Calculated properties

Mo2V2C3 (space group R3m), at 4 GPa by MS-PBEl => density of states within about 0.2 eV of the Fermi energy 0.564 states/eV per atom
ScGeSbS₄ (space group R3m) by SCAN => theoretical E_gap 0.6 eV
Ge6H12N3OP (space group R3m) by rVV10 => elastic stiffness coefficient c13 9.98 GPa, elastic stiffness coefficient c33 25.60 GPa, elastic stiffness coefficient c44 5.61 GPa, isotropic Poisson ratio (VRH) 0.308
C₂₂H₂₄S₂ (space group P1̄) by optB88-vdW => theoretical E_gap 2.8 eV
FeCuSr₂O₃Se (space group P4/nmm), lattice fixed to that of Ca₂CuFeO₃Se by GGA-PBEsol => density of states within about 0.4 eV of the Fermi energy 0.356 states/eV per atom, electron spin polarization in an energy window around EF -62.75 %, largest on-site spin moment 3.340 μ_B [observed: unstrained FeCuSr2O3Se (P4/nmm): ordered moment = 4.07 μB (for Fe, 1.5 K, neutron powder diffraction)]
PtO (space group P42/m) by GGA-PBEsol => density of states within about 0.4 eV of the Fermi energy 0.365 states/eV per atom
TiGe (space group Cmmm) by LDA => density of states within about 0.2 eV of the Fermi energy 0.589 states/eV per atom, Fermi velocity averaged over the Fermi surface 3.457 10⁵ m/s
Sr2ZnO2Cl2 (space group C2/m) by HSE => theoretical E_gap 5.4 eV [observed: Sr2ZnO2Cl2 (I4/mmm): band gap = 3.66 eV (powder, 295 K, diffuse reflectance)]
Co₂FeB (space group Pnma), +2.4% equibiaxial strain in (010) by r²SCAN => density of states within about 0.4 eV of the Fermi energy 0.676 states/eV per atom, electron spin polarization in an energy window around EF -57.32 %, largest on-site spin moment 2.926 μ_B, E_strain 11.29 meV per atom, mean in-plane stress (negative in compression) 7.724 GPa
AlIr₆Mg₅ (space group Immm) by HISS => theoretical E_gap 0.0 eV
Cu₃KS₂ (space group R3̄m) by RPA@r²SCAN => ΔHf -0.5 eV/atom
Ta2P (space group Pnma) by AM05 => theoretical E_gap 0.0 eV
Ir₆CrMo (space group P4/mmm), under uniaxial strain of -4.5% in the [100] direction, other dimensions fixed by PBEsol+DMFT => max. long-lived d moment (PM state) 1.420 μ_B, largest unscreened (instantaneous) d-shell local moment 2.408 μ_B, quasiparticle mass renormalisation 1.841
SrPtGa6 (space group P4/mmm) by MS-PBEl => V/N 20 Å3/atom
CI₃F (space group Pnma) by MACE-MPA-0+D3(BJ) (machine-learned potential) => V/N 34 Å3/atom
hcp aluminum, uniaxial strain ε = +0.8% along [0001] by GGA-PBEsol (remark: doubtful: the k-mesh, or the interpolation on it, may be too coarse) => V/N 16 Å3/atom [observed: unstrained Al (Fm-3m): volume = 16.60 Å³/atom (diffraction)]